{"compound": "Hg3S2Se", "space_group": "#156", "system": "at 2 gigapascals", "method": "Stillinger-Weber (force field)", "volume [Å³ per atom]": 25}
{"compound": "tantalum vanadium hydride (TaVH)", "space_group": "#8", "system": "biaxial ε∥ = -1%, (001) plane", "method": "optB88-vdW", "volume [Å³ per atom]": 11}
{"compound": "rubidium lithium tantalum oxide (RbLiTa2O6)", "space_group": "#38", "system": "biaxial ε∥ = -2%, (001) plane", "method": "PET-MAD-S 1.6 (machine-learned potential)", "volume [Å³ per atom]": 12}
{"compound": "PtPdSnSi", "space_group": "Pmc21", "system": "-0.5% biaxial strain in the (010) plane", "method": "PBEsol", "volume [Å³ per atom]": 17}
{"compound": "hafnium tin oxide (HfSn3O8)", "space_group": "#8", "method": "PBEsol", "volume [Å³ per atom]": 14}
{"compound": "MoSnSe4", "space_group": "P2/m", "method": "LDA", "volume [Å³ per atom]": 22}
{"compound": "AlAsIn2Sb2", "space_group": "#156", "system": "biaxial ε∥ = +1.6%, (0001) plane", "method": "PBEsol", "volume [Å³ per atom]": 31}
{"compound": "orthorhombic barium fluoride", "method": "r2SCAN", "volume [Å³ per atom]": 18, "lab value": "BaF2 (Fm-3m): volume = 19.86 Å³/atom (diffraction)"}
{"compound": "GaAlP2", "space_group": "P-4m2", "system": "-1.5% uniaxial strain along [100]", "method": "WC", "volume [Å³ per atom]": 20}
{"compound": "Al2NP", "space_group": "#156", "method": "r2SCAN+D3(BJ)-ATM", "volume [Å³ per atom]": 14}
{"compound": "tin zinc sulfide (SnZnS2)", "space_group": "#123", "method": "MACE-MPA-0 (machine-learned potential)", "volume [Å³ per atom]": 21}
{"compound": "cubic strontium nickel tungstate", "method": "r2SCAN", "volume [Å³ per atom]": 12, "lab value": "Sr2NiWO6 (I4/m): volume = 12.22 Å³/atom (diffraction)"}